Formula, Space group, Case, Theory, Remark, Result, experiment
NaVSi2O6, C2/c, -, r2SCAN+D4, -, bulk modulus 126 GPa, "bulk modulus = 114.7 GPa (single crystal, single-crystal XRD in diamond-anvil cell to 11 GPa)"
pyrochlore ytterbium titanate, -, -, DFT (LDA), -, magnetic moment 0.2 μB/atom, -
bytízite (Cu3SbSe3), -, -, MS2, -, volume 20 Å³/atom, volume = 20.70 Å³/atom (diffraction)
scheelite-type barium tungstate, No. 88, on the r2SCAN structure, r2SCAN0, -, theoretical least direct gap 7.47 eV, -
9R-barium ruthenate, -, -, DFT-r2SCAN, -, volume 14 Å³/atom, volume = 13.78 Å³/atom (diffraction)
ScSI, No. 59, on the r2SCAN+rVV10 structure, "G0W0 and the Wannier-Mott model, for the lowest exciton, which may be dark or indirect", "estimated for the indirect exciton, with the direct one at 3.33 eV, and with the binding by the Wannier–Mott model", theoretical optical gap 3.23 eV, -
CaCu5-type lanthanum pentanickel, -, -, vdW-DF3-opt2, -, magnetic moment 0.2 μB/atom, -
lithium nitride (Li3N), No. 191, -, r2SCAN0, -, theoretical band gap 3.0 eV, band gap = 2.2 eV (300 K)
Bi2Mo3O12, P21/c, -, PBE0, -, static dielectric constant 21, "static permittivity = 19 (ceramic, at microwave frequency)"
orthorhombic lanthanum indate, No. 62, -, r2SCAN+D3, -, theoretical least direct gap 3.56 eV, -
BaTm2ZnO5, No. 62, -, HSE06+D3, "of the electrons alone, at long wavelengths", refractive index 1.99; birefringence 0.0136, -
L21 Ru2TiSn, -, -, rVV10, -, volume 16 Å³/atom, -
terbium vanadate (TbVO4), No. 141, -, SCAN, -, volume 13 Å³/atom, volume = 13.58 Å³/atom (diffraction)
Bi6Cu3S10I, No. 62, on the r2SCAN structure, PBE0, -, theoretical band gap 2.0 eV, -
pyrite-type SiP2, Pa-3, -, BEEF-vdW, -, theoretical band gap 0.0 eV, SiP2 (phase not stated): band gap = 2.0 eV
AlB2-type YB2, P6/mmm, -, RPBE, -, lattice constant a 3.315 Å; lattice constant c 3.884 Å, "a = 3.298, c = 3.843 Å (hexagonal)"
CsCl-type HfRu, -, -, B3LYP, -, volume 17 Å³/atom, volume = 16.90 Å³/atom (diffraction)
osmium dioxide (OsO2), No. 136, -, rVV10, -, formation energy -1.1 eV/atom, formation enthalpy = -70.4 kcal/mol (298 K)
CaZn2, No. 74, -, LAK, -, volume 22 Å³/atom, -
Er2CdS4, No. 227, -, r2SCAN0, -, volume 25 Å³/atom, volume = 24.42 Å³/atom (diffraction)
Pb3Bi2S6, Cmcm, -, HSEsol, -, theoretical least direct gap 1.04 eV, -
CaWO4, I41/a, -, vdW-DF3-opt2, -, longitudinal speed of sound 4.61 km/s; transverse speed of sound 2.41 km/s; Debye temperature 339 K, "longitudinal speed of sound = 4.697 km/s (tetragonal, 293 K, Hill average of single-crystal elastic constants), transverse speed of sound = 2.466 km/s (tetragonal, 293 K, Hill average of measured adiabatic single-crystal elastic constants), Debye temperature = 349.5 K (tetragonal, 293 K, from elastic constants, Hill average of measured adiabatic single-crystal elastic constants)"
zinc telluride (ZnTe), No. 216, -, DFT-PBEsol, -, lattice constant a 6.068 Å, "a = 6.102 Å (sphalerite, 298 K)"
BaV2O6·H2O, No. 19, -, MS2, -, formation energy -2.3 eV/atom, -